| compound | symmetry | system | method | remark | result | lab value |
|---|---|---|---|---|---|---|
| InGaO3 | R3c | on the lattice of InAlO3 | r²SCAN | - | calculated lowest direct bandgap 3.052 eV | unstrained InGaO3 (β-Ga2O3 type, C2/m): band gap = 3.3 eV (approximate) |
| MgCdZn2O4 | Pm | +3% shear strain between [100] and [010] | WC | - | CBM effective mass 0.16 m0 | - |
| Al-Sn compound AlSn | P6̄m2, no. 187 | uniaxial strain ε = -1.5% along [0001] | PET-OMAD-S (machine-learned potential) | - | strain-induced change in total energy 1.639 meV atom⁻¹; uniaxial stress (tension positive) -1.537 GPa | - |
| FeNi3B2 | Fmm2 | +1.5% biaxial strain in the (100) plane | GGA-PBE | - | longest B bond length in the first coordination shell 2.176 angstrom; strain perpendicular to the (100) plane -1.429 % | - |
| Nb-Mo compound NbMo₂ | P3̄m1, no. 164 | - | GGA-PBEsol | - | V/N 16.0 Å3/atom | - |
| 2H-copper scandium oxide | P6₃/mmc, no. 194 | (0001) biaxial strain, ε = -2% | GGA-PBEsol | - | CBM effective mass 1.06 m0 | - |
| Ca4 O1 P2 | I4/mmm, no. 139 | (110) biaxial strain, ε = +1.5% | GGA-PBE | - | hole effective mass (harmonic mean over directions) 0.424 m0 | - |
| CrZrHfN₃ (chromium zirconium hafnium nitride) | I4mm, no. 107 | - | BLYP | - | E_form -1.50 eV atom⁻¹ | - |
| TiNiSi-type LaPtSn | - | - | GGA-PBEsol | - | electronic DOS in a window of about ±0.4 eV centered on the Fermi energy 0.614 states/eV per atom | - |
| AlTaO₄ (aluminum orthotantalate) | I4̄m2, no. 119 | - | GGA-PBE | - | E_form -2.88 eV atom⁻¹ | - |
| Y2Sc2GaN5 | R3m | -3% biaxial strain in the (0001) plane, other dimensions held | GGA-PBEsol | doubtful: the gap is so narrow that the bands may be inverted | CBM effective mass 0.24 m0 | - |
| ordered Ba₀.₅Ca₀.₅H₂ | Pmn2₁, no. 31 | - | SevenNet-l3i5 (machine-learned potential) | - | incompressibility 31 GPa | - |
| Ca₄BiNbS₈ (calcium bismuth niobium sulfide) | C2/m, no. 12 | - | PET-MAD-S 1.6 (machine-learned potential) | - | wavenumber of the lowest-lying optical phonon at the Brillouin zone centre (negative if imaginary) -181.9 cm^-1 | - |
| Ni-Mn compound NiMn | R3̄m, no. 166 | (0001) biaxial strain, ε = +3% | PW91 | - | electronic DOS in a window of about ±0.2 eV centered on the Fermi energy 1.685 states/eV per atom; mean magnitude of the group velocity on the Fermi surface 2.751 10⁵ m/s | - |
| ordered Cd₀.₅Zn₀.₅Te | P3m1, no. 156 | - | GGA-PBE | - | E_form -0.44 eV atom⁻¹ | - |
| MgO (magnesium monoxide) | - | 2D form | rVV10 | - | electron affinity (EA) 1.97 eV | - |
| BiInSe₃ (bismuth indium selenide) | - | 2D form, under an in-plane biaxial strain of -1.6% | CHGNet 0.3.0 (machine-learned potential) | without LO-TO splitting | maximum zone-center phonon frequency (no LO-TO splitting) 151 cm^-1 | - |
| CoAl2 | P-3m1 | - | GGA-PBE | - | magnetization M 0.21 μB per atom | - |
| Fe-Pt-Pd-Ni compound Fe₂Pt₂PdNi | Cm, no. 8 | uniaxial strain ε = +3.6% along [100] | LDA | - | electronic DOS in a window of about ±0.2 eV centered on the Fermi energy 0.954 states/eV per atom; spin polarization around the Fermi energy -44.21 %; largest local magnetic moment (spin contribution) 2.789 Bohr magnetons; strain-induced change in total energy 11.36 meV atom⁻¹; uniaxial stress (tension positive) 7.734 GPa | - |
| ordered GaP₀.₇₅As₀.₂₅ | Cm, no. 8 | - | GGA-PBEsol | - | V/N 20.7 Å3/atom | - |
| Mn-Fe-Pt-Ni compound MnFe₂Pt₃Ni₆ | Pmm2, no. 25 | (100) biaxial strain, ε = +2.4% | GGA-PBEsol | - | electronic DOS in a window of about ±0.4 eV centered on the Fermi energy 0.799 states/eV per atom; spin polarization around the Fermi energy -36.23 %; largest local magnetic moment (spin contribution) 3.418 Bohr magnetons; strain-induced change in total energy 11.01 meV atom⁻¹; average in-plane stress (tensile positive) 6.063 GPa | - |
| ordered In₀.₅Ga₀.₅Se₀.₅Te₀.₅ | R3m, no. 160 | - | PET-OMat-S+D3(BJ) (machine-learned potential) | - | incompressibility 30 GPa | - |
| antiperovskite La₃InN | - | (001) biaxial strain, ε = -2% | optB88-vdW | - | V/N 26.8 Å3/atom | unstrained La3InN (Pm-3m): volume = 26.96 Å³/atom (diffraction) |
| Ta3VO10 | Pm | at 4 GPa | mBJ | - | calculated bandgap 1.38 eV | - |
| spherocobaltite (cobaltous carbonate) | - | - | GGA-PBEsol | - | magnetization M 0.00 μB per atom | - |
| Sc₂GaN₃ (scandium gallium nitride) | I4/mmm, no. 139 | - | GGA-PBE | - | mass density 5.045 g/cm^3; average nearest-neighbor distance 2.175 angstrom; cell parameter a 3.160 angstrom; cell length c 13.29 angstrom; mean bond length between the Ga site and its 6 nearest neighbours 2.217 angstrom | - |
| zinc-blende AlP | F-43m | -1.2% biaxial strain in the (110) plane | SevenNet-l3i5+D3(BJ) (machine-learned potential) | - | V/N 19.9 Å3/atom | - |
| In2PAs | R3m | - | WC | - | V/N 27.3 Å3/atom | - |
| Sc₂AlN₃ (scandium aluminum nitride) | P3̄m1, no. 164 | - | GGA-PBE | - | calculated lowest direct bandgap 1.825 eV | - |
| Cs2HgBiF6 | Fm-3m | - | optB88-vdW | - | calculated bandgap 0.00 eV | - |
| Ta₂O₅ (ditantalum pentoxide) | C2/m, no. 12 | (001) biaxial strain, ε = -1% | r²SCAN | - | calculated lowest direct bandgap 2.558 eV | unstrained Ta2O5 (Amm2): band gap = 4.0 eV (powder, diffuse reflectance) |
| MoAs (molybdenum monoarsenide) | I4₁md, no. 109 | at the lattice parameters of NbAs | MACE-MPA-0 (machine-learned potential) | - | C44 59.79 GPa | - |